With r²SCAN-L, we obtain for trigonal C₆NbTa₄V [P3̄m1] a DOS near E_F (about ±0.4 eV) of 0.376 states/eV per atom.

With DFT-r2SCAN, we obtain for PtAg2 [P-3m1] a V/N of 16.3 Å3/atom.

With DFT-r2SCAN, we obtain for TiNb2Zn6 [P6/mmm] an E_f of -0.13 eV/atom.

Calculations on the (110) monoclinic O₈SrV₃ surface [C2/m] (4.7 Å film) with rev-vdW-DF2+SOC (remark: doubtful: it includes the strain energy of another functional's geometry) yield a γ_surf of 0.53 J/m2.

Calculations on Ti-site Al (6-fold site) in alpha-C₂SiTi₃ (1 in 24) with DFT-PBEsol yield a DOS near E_F (about ±0.4 eV) of 0.296 states/eV per atom.

With DFT-HSE06, we obtain for neutral antisite In on the Sc sublattice in rhombohedral In₂SSc₂ [R3̄m] (35-atom cell, from the pure elements) (remark: doubtful: it includes the strain energy of another functional's geometry) an E_f of 1.59 eV.

With DFT-r2SCAN, we obtain for hexagonal Al₂FeTa₆ [P6̄2m] a DOS near E_F (about ±0.4 eV) of 0.598 states/eV per atom.

Calculations on the (110) tetragonal Au₄BiPd₅ surface [P4/mmm] (4.7 Å film) with DFT-r2SCAN yield a mean nearest-neighbor separation of 2.749 angstrom, a height difference between the highest and lowest nuclei in the film of 3.069 angstrom and a shortest interatomic distance of 2.731 angstrom.

Calculations on the (110) surface of Y4ScAu5 [P4/mmm] (4.9 Å film) with DFT-PBEsol yield an E_vac − E_F of 3.40 eV.

Experiment gives Cd2ZnSe3 (alloy, P63mc) a band gap of 1.99 eV (295 K, photoluminescence). With HSE12, we obtain for Cd2ZnSe3 [Cmc21] a calculated direct band gap of 2.060 eV.

With HISS, we obtain for the (101) tetragonal AlTi₅Zn₄ surface [P4/mmm] (8.3 Å film) a calculated band-gap energy of 0.00 eV.

With DFT-HSE06, we obtain for the (112̄0) rhombohedral F₆KU surface [R3̄] (3.8 Å film) an electron affinity (EA) of 4.02 eV.

As measured, NbAl3 (tI8 (Al3Ti type), I4/mmm) has a band gap of 0 eV (a metal, no gap). With DFT-HSE06, we obtain for L12 niobium trialuminide a calculated band-gap energy of 0.00 eV.

In experiments on bulk AlAu2 (phase not stated), the band gap is 0 eV (metallic, no gap). With DFT-HSE06, we obtain for the (100) MoSi2-type AlAu₂ surface (8.3 Å film) a calculated band-gap energy of 0.00 eV.

With DFT-HSE06, we obtain for Y-site Ta (site 1 of 2) in tetragonal Si₃Y [I4/mmm] (1 in 8) a substitution energy E_sub of 2.55 eV.

With DFT-r2SCAN, we obtain for cubic BaGeSi [P2₁3] an enthalpy of mixing ΔH_mix from the P4332 end members BaSi₂ and BaGe₂ of 11.34 meV atom⁻¹.

With DFT-r2SCAN, we obtain for a neutral vacant N site (site 2 of 6) in monoclinic Al₃GaIn₂N₆ [Pm] (24-atom cell) a mean outward NN displacement Δr around the defect of -0.010 angstrom and a maximum atomic displacement in the host lattice of 0.187 angstrom.

With DFT-PBEsol, we obtain for the (11-20) surface of Ru2Co [P-6m2] (6.6 Å film) a magnetic moment per atom of 0.52 Bohr magnetons per atom.

With DFT-r2SCAN, we obtain for Ta-site Se in double perovskite strontium aluminum tantalate (1 in 4) a total magnetic moment per cell of 1 Bohr magnetons and a max. atomic spin moment m_s of 0.183 Bohr magnetons.

With DFT-PBEsol, we obtain for the (010) orthorhombic Ag₂CuZn₃ surface [Cmmm] (6.3 Å film) a γ_surf of 1.27 J/m2.

With AFQMC, we obtain for monoclinic CaHgO₂ [C2/m] a crystal binding energy relative to isolated atoms of 3.875 eV/atom.

With DD-r²SCANH, we obtain for H substituting for F (2-fold site) in SrYF5 [C2/c] (1 in 20) a calculated largest eigenvalue gap in the neighborhood of the Fermi level of 9.430 eV and a calculated ε(lowest unoccupied) − ε(highest occupied) of 9.430 eV.

Calculations on the (110) surface of Zr2TaFe [P4mm] (8.8 Å film) with DFT (LDA) yield a DOS near E_F (about ±0.2 eV) of 1.020 states/eV per atom, a spin polarization near E_F of -4.62 % and a max. atomic spin moment m_s of 0.549 Bohr magnetons.

Calculations on the (001) orthorhombic MgZr₃ surface [Pmmn] (11.0 Å film) with DFT-PBEsol yield a γ_surf of 1.45 J/m2.

With SOGGA11-X, we obtain for Li-site Pt (site 1 of 3) in rhombohedral Li₇O₆Ta [R3] (1 in 28) a calculated largest eigenvalue gap in the neighborhood of the Fermi level of 4.815 eV, a calculated ε(lowest unoccupied) − ε(highest occupied) of 4.815 eV, a total magnetic moment per cell of 1 Bohr magnetons and a max. atomic spin moment m_s of 0.724 Bohr magnetons.

Calculations on Ge-site In in rhombohedral GeSi₁₁ [R3] (1 in 4) with PET-OMat-S (machine-learned potential) yield a substitution energy E_sub of 1.12 eV.

With PET-MAD-S 1.6 (machine-learned potential), we obtain for the (100) tetragonal As₄BeSn₂Zn surface [I4̄2m] (14.4 Å film) a γ_surf of 0.97 J/m2.

Calculations on the (100) tetragonal AlCoGe surface [P4/nmm] (5.8 Å film) with DFT-PBEsol yield a magnetic moment per atom of 0.08 Bohr magnetons per atom.

With DFT-r2SCAN, we obtain for the (100) tetragonal Br₂Cl₂MgRb₂ surface [I4/mmm] (12.5 Å film) an electron affinity (EA) of 1.47 eV.

Calculations on a neutral O self-interstitial in monoclinic Bi₂FInO₄ [C2/m] (24-atom cell) with PBEsol0+SOC yield a calculated largest eigenvalue gap in the neighborhood of the Fermi level of 3.809 eV and a calculated ε(lowest unoccupied) − ε(highest occupied) of 3.809 eV.

With r²SCAN+rVV10, we obtain for the (100) surface of YNiCuSi2 [I-4m2] (7.9 Å film) an E_vac − E_F of 4.26 eV.

With DFT-HSE06, we obtain for neutral antisite N on the C sublattice (site 1 of 2) in triclinic CNTi₂ [P1̄] (24-atom cell) a DOS near E_F (about ±0.4 eV) of 0.271 states/eV per atom.